Calculated properties

Compound & Space group & System & observed & Functional & Remark & Result \\
\hline
ordered Mg₀.₅Hg₀.₅Te₅ & C2/m & P = 1 GPa & - & PBE+SOC & - & D(E) averaged from about 0.4 eV below to about 0.4 eV above E_F 0.341 states/eV per atom \\
FePO₄ (iron(III) phosphate) & Cmcm & - & FePO4 (Pnma): ordered moment = 4.15 μB (for Fe, at 2 K, by neutron diffraction, on a powder) & GGA-PBEsol & - & D(E) averaged from about 0.4 eV below to about 0.4 eV above E_F 0.270 states/eV per atom; near-E_F spin polarization -11.91 %; highest spin moment of any atom 3.897 Bohr magnetons \\
intermetallic Mg₂Pt & P6₂22 & (101̄0) biaxial strain, ε = +1% & - & r²SCAN & - & D(E) averaged from about 0.4 eV below to about 0.4 eV above E_F 0.336 states/eV per atom; elastic strain energy 1.836 meV atom⁻¹; mean in-plane stress (negative in compression) 1.570 GPa \\
Co3Ni4Ge4 & P3m1 & - & - & DFT-LDA & - & D(E) averaged from about 0.4 eV below to about 0.4 eV above E_F 0.840 states/eV per atom \\
intermetallic NbMn₂ & P6₃/mmc & - & - & LAK & - & D(E) averaged from about 0.4 eV below to about 0.4 eV above E_F 1.299 states/eV per atom \\
ordered W₀.₅Mo₀.₅Al₅ & P312 & ε_[11̄00] = -0.75%, uniaxial & - & r²SCAN & - & D(E) averaged from about 0.4 eV below to about 0.4 eV above E_F 0.167 states/eV per atom; elastic strain energy 0.684 meV atom⁻¹; stress along the uniaxial loading direction (positive for tension) -1.946 GPa \\
Ti & Fm-3m & - & - & DFT-LDA & - & D(E) averaged from about 0.4 eV below to about 0.4 eV above E_F 1.565 states/eV per atom \\
lithium vanadium oxide (Li₈VO₆) & R3̄ & (0001) biaxial strain, ε = +1% & - & GGA-PBE & doubtful & D(E) averaged from about 0.4 eV below to about 0.4 eV above E_F 0.234 states/eV per atom; near-E_F spin polarization 99.29 % \\
copper zinc oxide (Cu₅ZnO₆) & Amm2 & - & - & RPBE+D3 & - & D(E) averaged from about 0.4 eV below to about 0.4 eV above E_F 0.535 states/eV per atom \\
zirconium tantalum selenide (Zr₃TaSe₈) & P2/m & - & - & GGA-PBE & doubtful: the average over energy may be far from the value at the Fermi level itself, and can even change the other way & D(E) averaged from about 0.4 eV below to about 0.4 eV above E_F 0.287 states/eV per atom \\
C14 Laves phase TiFe₂ & P6₃/mmc & - & ordered moment = 1.4 μB (for Fe, the largest, on the 6h site, at 4 K) & GGA-PBEsol & - & D(E) averaged from about 0.4 eV below to about 0.4 eV above E_F 1.290 states/eV per atom; near-E_F spin polarization -10.44 %; highest spin moment of any atom 0.930 Bohr magnetons \\
titanium niobium oxide (TiNbO₄) & Pmn2₁ & (100) biaxial strain, ε = -2.4% & - & GGA-PBEsol & - & D(E) averaged from about 0.4 eV below to about 0.4 eV above E_F 0.484 states/eV per atom; elastic strain energy 16.46 meV atom⁻¹; mean in-plane stress (negative in compression) -9.431 GPa \\
V2S2SeTe & P3m1 & - & - & PBE+D3(BJ) & - & D(E) averaged from about 0.4 eV below to about 0.4 eV above E_F 0.578 states/eV per atom; near-E_F spin polarization -24.77 %; highest spin moment of any atom 0.828 Bohr magnetons \\
titanium tungsten carbide (Ti₃W₃C₅) & Cm & (001) biaxial strain, ε = +2.4% & - & optB88-vdW & - & D(E) averaged from about 0.4 eV below to about 0.4 eV above E_F 0.381 states/eV per atom \\
Ta2Al3C4 & P63/mmc & on the lattice of Zr2Al3C4 & - & GGA-PBEsol & - & D(E) averaged from about 0.4 eV below to about 0.4 eV above E_F 0.147 states/eV per atom \\
cadmium cobalt oxide (CdCo₅O₆) & P3m1 & P = 8 GPa & - & GGA-PBE & - & D(E) averaged from about 0.4 eV below to about 0.4 eV above E_F 0.797 states/eV per atom; near-E_F spin polarization -58.20 %; highest spin moment of any atom 2.475 Bohr magnetons \\
Mg₂Cu₂SiGeO₈ & Imm2 & - & - & GGA-PBEsol & - & D(E) averaged from about 0.4 eV below to about 0.4 eV above E_F 0.311 states/eV per atom; near-E_F spin polarization -75.32 %; highest spin moment of any atom 0.599 Bohr magnetons \\
TaHf₂Si₃C₆ & P3m1 & constrained to the TaTi₂Si₃C₆ lattice & - & GGA-PBE & doubtful: the average over energy may be far from the value at the Fermi level itself, and can even change the other way & D(E) averaged from about 0.4 eV below to about 0.4 eV above E_F 0.174 states/eV per atom \\
Fe (elemental iron) & I4/mmm & (110) biaxial strain, ε = -3.6% & unstrained Fe (fcc, Fm-3m): ordered moment = 0.7 μB (for Fe, metastable fcc phase) & r²SCAN & - & D(E) averaged from about 0.4 eV below to about 0.4 eV above E_F 1.086 states/eV per atom; highest spin moment of any atom 2.432 Bohr magnetons \\
zirconium tantalum tungsten silicide (ZrTaW₂Si₈) & C222 & ε_[100] = -3%, uniaxial & - & PBE+SOC & - & D(E) averaged from about 0.4 eV below to about 0.4 eV above E_F 0.378 states/eV per atom \\
Na5LiSe6 & Amm2 & on the lattice of Na5LiS6 & - & DFT-LDA & - & D(E) averaged from about 0.4 eV below to about 0.4 eV above E_F 0.282 states/eV per atom \\
ordered Hf₀.₅Zr₀.₅C & Fd3̄m & - & - & GGA-PBEsol & - & D(E) averaged from about 0.4 eV below to about 0.4 eV above E_F 0.155 states/eV per atom; ΔE vs. R3̄m order 0.001 meV atom⁻¹ \\
NbSi5C6 & P3m1 & +1.6% biaxial strain in the (0001) plane & - & GGA-PBEsol & - & D(E) averaged from about 0.4 eV below to about 0.4 eV above E_F 0.192 states/eV per atom; elastic strain energy 8.269 meV atom⁻¹; mean in-plane stress (negative in compression) 7.956 GPa \\
Hf₄Zr₂C₃N₃ & Cm & (010) biaxial strain, ε = +2.4% & - & r²SCAN & - & D(E) averaged from about 0.4 eV below to about 0.4 eV above E_F 0.222 states/eV per atom; elastic strain energy 23.47 meV atom⁻¹; mean in-plane stress (negative in compression) 12.24 GPa \\
iron gold oxide (Fe₃Au₃O₈) & R32 & (0001) biaxial strain, ε = -2% & - & GGA-PBEsol & - & D(E) averaged from about 0.4 eV below to about 0.4 eV above E_F 0.585 states/eV per atom; near-E_F spin polarization -56.85 %; highest spin moment of any atom 2.405 Bohr magnetons \\
InB₅N₆ & P6̄m2 & - & - & rVV10 & doubtful & D(E) averaged from about 0.4 eV below to about 0.4 eV above E_F 0.100 states/eV per atom \\
tungsten iridium oxide (WIrO₄) & Pmmm & - & - & vdW-DF-cx & - & D(E) averaged from about 0.4 eV below to about 0.4 eV above E_F 0.473 states/eV per atom \\
V₆CN₅ & P2/m & - & - & GGA-PBEsol & - & D(E) averaged from about 0.4 eV below to about 0.4 eV above E_F 0.746 states/eV per atom \\
lithium cobalt nickel oxide (Li₃Co₂NiO₆) & C2/m & (001) biaxial strain, ε = +1.6% & - & DFT-LDA & - & D(E) averaged from about 0.4 eV below to about 0.4 eV above E_F 0.470 states/eV per atom; near-E_F spin polarization 33.75 %; highest spin moment of any atom 0.828 Bohr magnetons \\
CaMg4Y & P-6m2 & +0.8% biaxial strain in the (0001) plane & - & GGA-PBE & - & D(E) averaged from about 0.4 eV below to about 0.4 eV above E_F 0.833 states/eV per atom \\
BaSrHfNbO₆ & P4/nmm & - & - & GGA-PBEsol & - & D(E) averaged from about 0.4 eV below to about 0.4 eV above E_F 0.231 states/eV per atom \\
ruthenium cobalt silicide (RuCo₄Si₁₀) & Immm & - & - & GGA-PBEsol & - & D(E) averaged from about 0.4 eV below to about 0.4 eV above E_F 0.422 states/eV per atom \\